rhombohedral BiI₃ by r2SCAN shifted to the HSE06 gap + SOC → refractive index at long wavelengths 2.80, electronic permittivity 7.82, refractive index at 589 nm 3.68, birefringence at long wavelengths 0.099, birefringence at 589 nm 0.390, onset of direct absorption at 1 per μm 1.89 eV; vs measured: refractive index = 3.13 (single crystal, at 1000 nm), electronic permittivity = 6.4 (along c), size of the birefringence = 0.22 (single crystal, at 1200 nm, 295 K, uniaxial negative)
Sr₃Pa₂MgP₆ (No. 12) by r2SCAN+rVV10 shifted to the HSE06 gap → refractive index at long wavelengths 3.26, electronic permittivity 10.7, refractive index at 589 nm 4.09, birefringence at long wavelengths 0.281, birefringence at 589 nm 0.489, onset of direct absorption at 1 per μm 1.64 eV
α-Hg₂MoO₄ by r2SCAN+rVV10 shifted to the HSE06 gap → refractive index at long wavelengths 2.52, electronic permittivity 6.37, refractive index at 589 nm 2.75, birefringence at long wavelengths 0.431, birefringence at 589 nm 0.604, onset of direct absorption at 1 per μm 2.58 eV
Rb₃CaPb₂Cl₉ (No. 164) by r2SCAN shifted to the HSE06 gap + SOC → refractive index at long wavelengths 1.79, electronic permittivity 3.21, refractive index at 589 nm 1.86, birefringence at long wavelengths 0.007, birefringence at 589 nm 0.007, Abbe number 15